{"compound": "CF2OS", "space_group": "P21/c", "system": "biaxially strained by -2.25% in the (010) plane", "method": "r2SCAN+D3(BJ)", "average volume per atom [A^3/atom]": 14.8}
{"compound": "Ba2F2Li2STe", "space_group": "P4mm", "method": "TASK", "calculated energy gap [eV]": 4.26}
{"compound": "As2O3", "space_group": "R3m", "system": "-2% axial strain in the [1-100] direction", "measured": "unstrained As2O3 (phase not stated): band gap = 4.0 eV", "method": "r2SCAN+D3(BJ)", "calculated energy gap [eV]": 3.69}
{"compound": "Bi2Cl8S2Zn3", "space_group": "C2/m", "method": "PBE0@PBE", "calculated Eg^dir [eV]": 4.480}
{"compound": "Ni7Ta", "space_group": "Fm-3m", "method": "SevenNet-0 (machine-learned potential)", "average volume per atom [A^3/atom]": 11.7}
{"compound": "F6Li2Ti", "space_group": "P42/mnm", "system": "biaxially strained by +1.6% in the (100) plane", "method": "PET-MAD-S 1.6 (machine-learned potential)", "total energy per atom referenced to zero strain [meV atom⁻¹]": 1.718, "mean biaxial stress (tension positive) [GPa]": 1.596}
{"compound": "Cu2La2O5", "space_group": "Pbam", "system": "+1.6% (100) biaxial strain, out-of-plane dimension fixed", "method": "r2SCAN+SOC", "D(E) averaged from about 0.4 eV below to about 0.4 eV above EF [states/eV per atom]": 0.238}
{"compound": "Co2RuSi3Ti3", "space_group": "Amm2", "method": "r²SCAN", "R at 589 nm [%]": 57.54, "RI at 589 nm": 3.850, "RI at 193 nm": 1.802, "imaginary refractive index (193 nm)": 1.829}
{"compound": "F6SrV", "space_group": "Fm-3m", "method": "r²SCAN", "average volume per atom [A^3/atom]": 19.2}
{"compound": "HfNW", "space_group": "P4/nmm", "method": "r2SCAN+rVV10", "D(E) averaged from about 0.2 eV below to about 0.2 eV above EF [states/eV per atom]": 0.401}
{"compound": "ordered Hf3Te0.75S0.25", "space_group": "P1", "system": "biaxially strained by +3.6% in the (001) plane", "method": "HSE", "calculated energy gap [eV]": 0.00}
{"compound": "AuCu2Sn4", "space_group": "C2/m", "method": "r²SCAN", "average volume per atom [A^3/atom]": 21.0}
{"compound": "Cu3N", "space_group": "Pm-3m", "system": "under +3.6% shear between [001] and [110]", "measured": "unstrained Cu3N (Pm-3m): band gap = 1.75 eV", "method": "PBEsol+U", "calculated energy gap [eV]": 1.09}
{"compound": "AsBaClPb", "space_group": "Pmm2", "method": "rVV10", "ΔHf [eV per atom]": -1.15}
{"compound": "ordered BeS0.5Se0.5", "space_group": "I-42d", "system": "biaxially strained by -1% in the (100) plane", "method": "DD-RSH-CAM", "calculated energy gap [eV]": 4.01}
{"compound": "Al2B3Ga2N7", "space_group": "Imm2", "method": "r²SCAN", "lattice constant a [Å]": 2.850, "unit-cell parameter b [Å]": 2.855, "unit-cell parameter c [Å]": 29.54, "ρ_calc [g cm⁻³]": 4.476, "⟨dNN⟩ [Å]": 1.743}
{"compound": "C3H5AuClN", "space_group": "P21/m", "method": "r2SCAN+D3(BJ)", "average volume per atom [A^3/atom]": 12.0}
{"compound": "Al4NiPt2", "space_group": "R-3m", "method": "r²SCAN", "C33 [GPa]": 269.0, "C44 [GPa]": 38.09, "isotropic Poisson ratio (VRH)": 0.383, "polycrystalline longitudinal elastic wave velocity vl [km s⁻¹]": 5.000, "shear sound speed (polycrystalline) [km s⁻¹]": 2.181, "Debye temperature ΘD from the average sound velocity [K]": 298.9}
{"compound": "C11H15AgCl2N2O2", "space_group": "P1", "method": "rVV10", "remark": "doubtful: the cell isn't fully relaxed", "calculated Eg^dir [eV]": 0.687}
{"compound": "Mo4W3", "space_group": "I4/mmm", "method": "EAM (force field)", "shear modulus (VRH average) [GPa]": 136.1, "aggregate Young's modulus Y (VRH) [GPa]": 353.9, "C11 [GPa]": 487.4, "C12 [GPa]": 196.7, "C13 [GPa]": 198.6, "C33 [GPa]": 491.8}
{"compound": "Fe2Ga4NiY", "space_group": "R-3m", "method": "LDA", "D(E) averaged from about 0.2 eV below to about 0.2 eV above EF [states/eV per atom]": 1.022, "spin polarization ratio near the Fermi energy [%]": -47.20, "maximum local spin moment [Bohr magnetons]": 1.558}
{"compound": "ordered Ge1.5Si1.5C", "space_group": "Pmm2", "system": "-3.6% axial strain in the [001] direction", "method": "LDA", "D(E) averaged from about 0.2 eV below to about 0.2 eV above EF [states/eV per atom]": 0.042}
{"compound": "Ge3Hf2SiV6", "space_group": "C2", "method": "r²SCAN", "mean distance d_avg of the 15 nearest atoms from the V site [Å]": 2.958}
{"compound": "Cd3HgTe4", "space_group": "Fmm2", "system": "+1.5% uniaxial strain along [110]", "method": "r²SCAN", "average volume per atom [A^3/atom]": 35.5}
{"compound": "O3RuSr", "space_group": "Imma", "system": "biaxially strained by +1% in the (010) plane", "method": "PET-OMat-S (machine-learned potential)", "total energy per atom referenced to zero strain [meV atom⁻¹]": 2.321, "mean biaxial stress (tension positive) [GPa]": 2.975}
{"compound": "HfTiVTe6", "space_group": "P3m1", "system": "+1.6% biaxial strain in the (0001) plane, other dimensions held", "method": "rev-vdW-DF2", "D(E) averaged from about 0.2 eV below to about 0.2 eV above EF [states/eV per atom]": 0.579, "spin polarization ratio near the Fermi energy [%]": 41.03, "maximum local spin moment [Bohr magnetons]": 1.409, "total energy per atom referenced to zero strain [meV atom⁻¹]": 4.176, "mean biaxial stress (tension positive) [GPa]": 1.480}
{"compound": "AsHgN", "space_group": "P3m1", "method": "r²SCAN", "D(E) averaged from about 0.2 eV below to about 0.2 eV above EF [states/eV per atom]": 0.262, "mean Fermi speed [10⁵ m/s]": 4.099}
{"compound": "CuMnO2", "space_group": "R-3m", "measured": "CuMnO2 (C2/m): highest zone-centre phonon = 679 cm⁻¹ (powder, Raman scattering at room temperature)", "method": "SevenNet-0 (machine-learned potential)", "remark": "without LO-TO splitting", "highest Γ-point phonon frequency [cm-1]": 585}
{"compound": "BBe2HO3", "space_group": "R-3c", "system": "biaxially strained by -1.5% in the (0001) plane", "method": "HSE", "average electron effective mass [m_0]": 1.23}
{"compound": "beta-Pt2Si", "system": "under +4.5% shear between [1-100] and [0001]", "method": "PET-OMat-S (machine-learned potential)", "total energy per atom referenced to zero strain [meV atom⁻¹]": 7.082, "shear stress [GPa]": 3.328}
{"compound": "IrMgO6Zn2", "space_group": "R3", "system": "15 GPa", "method": "r²SCAN", "lattice constant a [Å]": 5.072, "unit-cell parameter c [Å]": 13.11, "ρ_calc [g cm⁻³]": 7.563, "⟨dNN⟩ [Å]": 1.923, "(V − V0)/V0 [%]": -7.121}
{"compound": "BaGe2P2", "space_group": "R-3m", "measured": "BaGe2P2 (P42mc): density = 4.6 g/cm³ (single crystal, measured density)", "method": "rev-vdW-DF2", "ρ_calc [g cm⁻³]": 4.832, "⟨dNN⟩ [Å]": 2.676, "lattice constant a [Å]": 3.953, "unit-cell parameter c [Å]": 26.25, "mean distance d_avg of the 6 nearest atoms from the Ba site [Å]": 3.161}